Computed values

r2SCAN+rVV10 predicts that CrBO₄ (space group No. 82) has an average volume per atom of 12 Å³/atom. PBEsol+DMFT predicts that Ti2InN (space group P63/mmc) has a largest long-lived d-shell local moment in the paramagnetic state of 0.120 Bohr magnetons, a largest instantaneous d-electron local moment of 1.562 Bohr magnetons and a mass enhancement factor of 1.210. BEEF-vdW predicts that FePt₆Cu (space group No. 139) has a net spin moment of 0.0 μB/atom. Measurements on FePt6Cu (alloy, Pm-3m) find a saturation moment per atom of 0.5125 μB (5 K, SQUID magnetization at 5 T). MACE-MPA-0 (machine-learned potential) gives SrBi₂O₆ (space group No. 162) (at 7.5 GPa) an average volume per atom of 15 Å³/atom. In the lab, SrBi2O6 (P-31m) at ambient pressure shows a volume of 15.77 Å³/atom (diffraction). GFN1-xTB (tight binding) gives Pb₄HgSeTe₄ (space group No. 139) an arithmetic mean of the Voigt and Reuss shear moduli of 43.05 GPa, a Hill Young's modulus E_H of 111.2 GPa, a C11 of 148.6 GPa, a C12 of 122.6 GPa, a C13 of 1.26 GPa and a C33 of 255.4 GPa. r2SCAN gives Ni₆BBi₂ (space group No. 225) (+1% uniaxial strain along [110]) an average volume per atom of 13 Å³/atom. PBE+U predicts that Tl2Co2Ga2O9 (space group Pbam) has an average volume per atom of 12 Å³/atom. r2SCAN gives Ge₂SnC₂ (space group No. 46) an average volume per atom of 16 Å³/atom. r2SCAN gives Zr₃PtNiMnAl₃ (space group No. 174) a C44 of 94.29 GPa, a VRH Poisson's ratio of 0.306, an isotropic aggregate V_P of 5.711 km/s, a speed of sound (shear waves, polycrystal) of 3.022 km/s and a Debye temperature (elastic) of 395.3 K. PBEsol predicts that Y₃AuZn₂Al₃ (space group No. 189) (on the lattice of Y3NiZn2Al3) has an electronic DOS in a window of about ±0.2 eV centered on the Fermi energy of 0.463 states/eV per atom. PBEsol predicts that ZnY₂GeN₄ (space group No. 121) has an average volume per atom of 15 Å³/atom. MS-B86bl predicts that Sr₂Ni₃ (space group No. 164) has an average volume per atom of 25 Å³/atom. LDA predicts that MgCuNiIn (space group F-43m) has an average volume per atom of 14 Å³/atom. r2SCAN+D3(BJ) predicts that C8H7AsO2 (space group P21) has an average volume per atom of 11 Å³/atom. HSE06 gives Mg₂BeCd₃Te₆ (space group No. 156) (-0.5% biaxial strain in the (0001) plane) an average volume per atom of 32 Å³/atom. PBEsol predicts that YVNi₂Sn₂ (space group No. 160) has a computed energy gap of 0.4 eV. r2SCAN predicts that Sr₄Cr₃O₁₀ (space group No. 139) (+1.6% biaxial strain in the (001) plane) (remark: not the ground state) has a perpendicular strain ε_⊥ along the (001) normal of -2.477 %. MACE-MPA-0 (machine-learned potential) predicts that FeCo₅Zn₂ (space group No. 139) has an average volume per atom of 12 Å³/atom. r2SCAN+rVV10 predicts that Ca3Ag2Sn2As4 (space group P-3m1) (+0.5% biaxial strain in the (0001) plane) has a perpendicular strain ε_⊥ along the (0001) normal of -0.345 %. vdW-DF2 gives N2Se3O2 (space group C2/c) (remark: doubtful) an electronic DOS in a window of about ±0.4 eV centered on the Fermi energy of 0.123 states/eV per atom. SevenNet-0 (machine-learned potential) predicts that Mo2Co (space group I4/mcm) has a bulk modulus K of 230 GPa. rigid-ion Morse (force field) predicts that magnesium metagermanate (MgGeO₃) (space group No. 146) (R3 order with 88% unlike pairs) has an average volume per atom of 10 Å³/atom. In experiments on MgGeO3 (C2/c), the volume is 10.88 Å³/atom (293 K, diffraction). SOGGA gives SrMnNiGe2 (space group C2) (remark: doubtful: it includes the strain energy of another functional's geometry) a formation energy of -0.4 eV/atom. HSE12s predicts that Ba₂PdLi₃Ga₄ (space group No. 115) has a computed energy gap of 0.0 eV. PBEsol gives Y₅Cu₄Al (space group No. 123) (on the lattice of Sc5Cu4Al) a bulk modulus K of 152 GPa. r2SCAN predicts that NiGaSe₂ (space group No. 115) (at 3 GPa) has a ΔV/V_0 of -3.607 %. r2SCAN predicts that MnRuRhGe (space group No. 216) (-1% biaxial strain in the (001) plane) has an electronic DOS in a window of about ±0.2 eV centered on the Fermi energy of 0.539 states/eV per atom, a mean Fermi velocity ⟨v_F⟩ of 2.803 10⁵ m/s, a spin polarization around the Fermi energy of 88.28 %, a highest spin magnetic moment among all atomic sites of 3.567 Bohr magnetons, an energy difference ΔE with respect to the unstrained lattice of 2.819 meV/atom and an avg. in-plane stress (+ = tension) of -3.141 GPa. PBEsol+DMFT predicts that L10 CoPt (-0.5% uniaxial strain along [001]) has a computed energy gap of 0.0 eV. Experiment gives unstrained CoPt (phase not stated) a band gap of 0 eV (metallic, no gap). MEAM (force field) predicts that B2 iron monoaluminide (+2% uniaxial strain along [110]) has an energy difference ΔE with respect to the unstrained lattice of 1.974 meV/atom and a uniaxial tensile stress (negative in compression) of 2.587 GPa. PBEsol predicts that Fe₃GaC₂ (space group No. 194) (remark: doubtful: two programs disagree under PBEsol) has a formation energy of 0.0 eV/atom. HISS gives VPtSe₂Te₂ (space group No. 8) (spins up-up-down) an electronic DOS in a window of about ±0.4 eV centered on the Fermi energy of 0.166 states/eV per atom, a spin polarization around the Fermi energy of 5.68 %, a highest spin magnetic moment among all atomic sites of 1.403 Bohr magnetons and a relative energy (FM start = 0) of 32.19 meV per V atom. r2SCAN predicts that NbMoCr₃C₂ (space group No. 8) (+2% uniaxial strain along [001]) has a distance from Cr to its farthest first-shell neighbor of 2.343 Å and a mean strain normal to the load axis of -0.636 %.